Computed values

formula, space group, system, theory, theoretical least direct gap [eV], expt.
EuF2, Fm-3m, -, PBE0, 3.40, -
cubic Sc2O3, Ia-3, on the r2SCAN structure, LC-ωPBE, 11.25, band gap = 5.9 eV (single crystal)
EuLiPSe4, Ama2, lattice parameters and atomic positions from r2SCAN+rVV10, CAM-B3LYP, 4.38, optical gap = 2.0 eV (at an unstated temperature)
MoNa3O4Cl, P4/nmm, r2SCAN-optimized structure, B3LYP, 6.21, -